Computed values

Within r2SCAN meta-GGA, O6Sb2Zn (P4_2/mnm) is found to have a highest phonon frequency ω_max of 795 1/cm, a phonon band center of 390 1/cm, an equivalent Debye temperature for the first phonon frequency moment of 748 K, a largest phonon DOS gap of 25 1/cm, a zero-point energy correction of 72.5 meV/atom and a specific heat capacity at constant volume cV (T = 298 K) of 0.407 kJ/(kg K). When it is measured, the Debye temperature is 539 K (tetragonal trirutile, ceramic, calorimetric, heat capacity).

Within r2SCAN+rVV10, BiScSe3 (R3m) is found to have a highest phonon frequency ω_max of 279 1/cm, a highest LO phonon frequency at Γ of 279 1/cm, a phonon band center of 134 1/cm, an equivalent Debye temperature for the first phonon frequency moment of 257 K, a largest phonon DOS gap of 0 1/cm and a zero-point energy correction of 24.9 meV/atom.

Within r2SCAN meta-GGA, CdF6Pt (R-3) is found to have a highest phonon frequency ω_max of 638 1/cm, a highest LO phonon frequency at Γ of 636 1/cm, a phonon band center of 284 1/cm, an equivalent Debye temperature for the first phonon frequency moment of 544 K, a largest phonon DOS gap of 213 1/cm and a zero-point energy correction of 52.8 meV/atom.

Within r2SCAN meta-GGA, IrZr (Cmcm) is found to have a highest phonon frequency ω_max of 270 1/cm, a phonon band center of 140 1/cm, an equivalent Debye temperature for the first phonon frequency moment of 268 K, a largest phonon DOS gap of 0 1/cm, a zero-point energy correction of 26.0 meV/atom and a specific heat capacity at constant volume cV (T = 298 K) of 0.169 kJ/(kg K).